- cadmium scandium nitride (CdSc3N) [Pm-3m]: optB88-vdW volume 17.7 Å³ per atom
- Cd5S2Se3 [R3m], -0.5% (0001) biaxial strain: r2SCAN meta-GGA volume 27.3 Å³ per atom
- Hg3Se2Te [P3m1]: PBEsol+D3 volume 30.1 Å³ per atom
- intermetallic BaY4Ca [P4/mmm]: WC volume 34.8 Å³ per atom
- rocksalt InTe, +2.4% (111) biaxial strain: DFT-LDA volume 28.6 Å³ per atom [lab value: unstrained InTe (Fm-3m): volume 29.22 Å³/atom (diffraction)]
- Ti2SSeTe2 [P3m1], -3.6% (0001) biaxial strain: r2SCAN+rVV10 volume 23.0 Å³ per atom
- intermetallic Zr2InAl [P4/mmm]: DFT (PBEsol) volume 20.0 Å³ per atom
- niobium molybdenum nitride (NbMoN) [P4/nmm]: r2SCAN+SOC volume 12.4 Å³ per atom
- Ta2ZrV2N5 [P3m1]: r2SCAN+SOC volume 10.2 Å³ per atom
- Mo6B3C [Amm2]: r2SCAN meta-GGA volume 11.2 Å³ per atom
- Mg2Hg2S3Se [R3m], -1% (11-20) biaxial strain: DFT (PBEsol) volume 24.5 Å³ per atom
- intermetallic RhCo2Al4 [R-3m]: HSE06 hybrid DFT volume 13.1 Å³ per atom
- Na2ThAs2 [P-3m1]: r2SCAN meta-GGA volume 26.4 Å³ per atom
- GeO2 [P-3m1]: HSE06+D3(BJ) volume 10.6 Å³ per atom [lab value: GeO2 (P42/mnm): volume 9.26 Å³/atom (diffraction)]
- zircon-type HfSiO4, under uniaxial strain of +1% in the [001] direction: r2SCAN+rVV10 volume 10.8 Å³ per atom [lab value: unstrained HfSiO4 (I41/amd): volume 10.73 Å³/atom (diffraction)]
- Ta3TiSi8 [C222]: r2SCAN meta-GGA volume 14.3 Å³ per atom
- V2Nb2MoWP6 [R3]: MACE-MPA-0 (machine-learned potential) volume 14.4 Å³ per atom
- SrCaSi [P42/mmc]: vdW-DF3-opt1 volume 32.7 Å³ per atom [lab value: SrCaSi (Pnma): volume 30.63 Å³/atom (diffraction)]
- hafnium zirconium carbide (Hf3ZrC4) [Pmmm]: DFT-LDA volume 12.1 Å³ per atom
- Mg4S2SeTe [R3m]: vdW-DF3-opt2 volume 26.1 Å³ per atom
- Ba3Sc2Cu2O5S2 [I4/mmm], under uniaxial strain of -2.25% in the [001] direction: r2SCAN+D3(BJ)-ATM volume 16.3 Å³ per atom
- sodium silver zirconium selenide (NaAg3ZrSe4) [P-43m], -1% (111) biaxial strain: PET-OMAD-S (machine-learned potential) volume 26.7 Å³ per atom
- yttrium copper phosphide (YCu2P2) [P-3m1]: SCAN+rVV10 volume 16.5 Å³ per atom
- In4AsBi3 [Pmm2]: N12 volume 36.0 Å³ per atom